Simulation summary

According to HSE06@PBE, SrPbHf2O6 [P42/mcm] has a computed band gap of 4.41 eV.
According to rev-vdW-DF2, Sn2GePb [P3m1] (-3% uniaxial strain along [0001], other dimensions held) has a density of states within about 0.2 eV of the Fermi level of 0.184 states/eV per atom, a mean Fermi velocity of 3.786 10⁵ m/s and a uniaxial stress, positive in tension of -2.195 GPa.
According to DFT-r2SCAN, Sr3Nb2O8 [R-3m] has a formation energy of -3.15 eV per atom.
At the DFT-PBE level, ordered In0.4Ga0.6N [C2] shows a computed band gap of 0.53 eV. Experiment gives In0.4Ga0.6N (alloy, P63mc) a band gap of 2.05 eV (film, optical transmission).
According to DFT (LDA), elemental lead [Fm-3m] (external pressure of 2 GPa) has a computed band gap of 0.00 eV. Measurements on Pb (Fm-3m) at ambient pressure find a band gap of 0 eV (a metal, no gap).
According to DFT (LDA), BaAg2ZrTe4 [Cmm2] (remark: doubtful: it includes the strain energy of another functional's geometry) has a formation energy of -0.63 eV per atom.
At the DFT-PBEsol level, ordered Sn0.75Ge0.25O2 [I-42m] shows a volume of 11.1 Å³ per atom.
According to Stillinger-Weber (force field), zinc telluride [P6422] (remark: doubtful: it relaxed to a cell whose proportions differ from the given one's by over 8%) has a lowest optical phonon at the zone centre (negative if imaginary) of 58.44 cm⁻¹.
At the r2SCAN+rVV10 level, HfSSe [P3m1] shows a lowest optical phonon at the zone centre (negative if imaginary) of 115.7 cm⁻¹.
According to optB88-vdW, ZrPtSi [F-43m] (constrained to the TiPtSi lattice) (remark: without LO-TO splitting) has a highest zone-center phonon frequency of 315 cm⁻¹.
At the DFT (LDA) level, PbSi7 [I-42m] shows an elastic constant C44 of 62.40 GPa, a Poisson's ratio (Hill average) of 0.241, a longitudinal speed of sound in a polycrystal of 6.222 km/s, a transverse speed of sound in a polycrystal of 3.635 km/s and an elastic Debye temperature of 429.8 K.
According to PBE+D3(BJ), Ba2SnPbO6 [Fm-3m] has a computed band gap of 0.00 eV.
At the PBE+D4 level, Na2HOI [Pnma] shows a computed smallest direct gap of 3.443 eV.
At the SevenNet-0 (machine-learned potential) level, CuZn2CdO4 [Pm] shows a bulk modulus of 117 GPa.
According to DFT-r2SCAN, La2NiSiSe6 [P4/mmm] has a density of states within about 0.2 eV of the Fermi level of 0.375 states/eV per atom.
At the DFT-PBEsol level, ordered Li4Si0.5Ge0.5O4 [Amm2] shows a lattice constant a of 5.962 Å, a lattice constant b of 7.668 Å, a lattice constant c of 7.309 Å, a density of 2.825 g/cm³, a mean distance to the nearest neighbour of 1.808 Å and a shortest distance from Si to its first shell of neighbours of 1.650 Å.